First-principles data

| Formula | Space group | System | Method | Remark | Calculated VBM–CBM gap [eV] | measured |
|---|---|---|---|---|---|---|
| HgPb4S3Se2 | I4mm | - | optB86b-vdW | - | 0.00 | - |
| Cl6CsV | F-43m | - | AM05 | - | 1.04 | - |
| thortveitite-type Ge2O7Sc2 | C2/m | - | GGA-PBEsol | - | 4.33 | - |
| GaMgRh2 | Fm-3m | same cell size and shape as MgRh2Si | r²SCAN | - | 0.00 | - |
| Al4GaN5 | Immm | - | GW (G0W0 from r²SCAN) | - | 4.90 | - |
| KNa3C4N4 | Pm | - | evGW0@r²SCAN | - | 10.30 | - |
| AlSiAs | Cm | - | GGA-PBEsol | - | 0.93 | - |
| SnPtS2Se2 | C2/m | -1.6% uniaxial strain along [001] | LDA | - | 0.32 | - |
| Hf2WZr | P4/mmm | - | HISS | - | 0.00 | - |
| Al3Pd2PtZr3 | P-62m | - | HSE | - | 0.00 | - |
| CaGeO3 perovskite | Pnma | -1.5% biaxial strain in the (100) plane | r²SCAN | - | 3.10 | - |
| MoTi3 | Immm | - | HSE | - | 0.00 | - |
| Pd4S | P-421c | +1% uniaxial strain along [110] | r²SCAN | - | 0.00 | - |
| AsLi3Se4 | P-43m | - | HSE | - | 1.06 | - |
| 3R-NbS2 | - | sheared by +4.5% between the [11-20] and [0001] axes | GFN1-xTB (tight binding) | doubtful: it relaxed to a cell whose proportions differ from the given one's by over 8% | 0.00 | unstrained NbS2 (P63/mmc): band gap = 0 eV (a metal, no gap) |
| zinc-blende CdSe | - | +2% biaxial strain in (110), no Poisson relaxation | PBE0 | - | 1.73 | unstrained CdSe (sphalerite, F-43m): band gap = 1.7 eV (300 K, direct) |
| BiNaSe2 | R-3m | - | LC-ωPBE | - | 5.89 | - |
| MoRh | Cmmm | - | TM | - | 0.00 | MoRh (phase not stated): band gap = 0 eV (a metal, no gap) |
| BeMg4SSe4 | R3m | - | DD-r²SCANH | - | 4.51 | - |
| Cl6GeSr | Fm-3m | - | BEEF-vdW | - | 1.51 | - |
| α-Li2O | - | ε_[001] = +4.5%, uniaxial | DSH | - | 8.76 | unstrained Li2O (Fm-3m): optical gap = 6.6 eV (optical absorption) |
| BiCa2NbO6 | C2/m | - | TPSSh | - | 2.65 | - |
| Mg3Te5Zn2 | I-4m2 | ε_[001] = +1.5%, uniaxial | HSE12s | - | 2.65 | - |
| Be2P3SbSi2 | C2 | same cell size and shape as Be2Si2P3As | TASK | - | 1.05 | - |